DFT results

CdI2-type hafnium disulphide, (0001) in-plane biaxial strain of -1%
functional: PBE+D3(BJ)
mean atomic volume: 21.2 Å3/atom

Ge$_2$Au$_2$Te$_5$ (space group P$\bar{3}$m1)
functional: LDA
mean atomic volume: 24.1 Å3/atom

8H-zinc(II) sulfide (space group P6$_3$mc), (0001) in-plane biaxial strain of -1.5%
functional: PBEsol
mean atomic volume: 18.8 Å3/atom
experiment: unstrained ZnS (8-layer polytype, P63mc): volume 19.71 Å³/atom (diffraction)

vacancy-ordered double perovskite cesium hexaiodostannate(IV), under uniaxial strain of -0.75% in the [111] direction
functional: PET-OMat-S (machine-learned potential)
mean atomic volume: 48.6 Å3/atom
experiment: unstrained Cs2SnI6 (Fm-3m): volume 43.67 Å³/atom (293 K, diffraction)

2H-gallium(III) arsenide
functional: GFN1-xTB (tight binding)
mean atomic volume: 24.1 Å3/atom
experiment: GaAs (F-43m): volume 22.59 Å³/atom (diffraction)

Sr6Ru2ZnO12 (space group C2/m)
functional: PBEsol
mean atomic volume: 13.5 Å3/atom

rock salt magnesia
functional: WC
mean atomic volume: 9.6 Å3/atom
experiment: volume 9.31 Å³/atom (296 K, diffraction)

Nb3WPd4Si4 (space group Pm)
functional: PBEsol
mean atomic volume: 14.7 Å3/atom

Mg$_2$ZnO$_3$ (space group P$\bar{3}$m1), under uniaxial strain of -1.5% in the [0001] direction
functional: PBE
mean atomic volume: 9.8 Å3/atom

AlB$_3$P$_4$ (space group Imm2)
functional: PBE+D3(BJ)
mean atomic volume: 16.8 Å3/atom

Rb$_2$CaHfSe$_4$ (space group C2/m), under uniaxial strain of +3.6% in the [100] direction
functional: PET-MAD-S 1.6 (machine-learned potential)
mean atomic volume: 29.7 Å3/atom

TiNbVN$_3$ (space group C2)
functional: MACE-MPA-0 (machine-learned potential)
mean atomic volume: 9.7 Å3/atom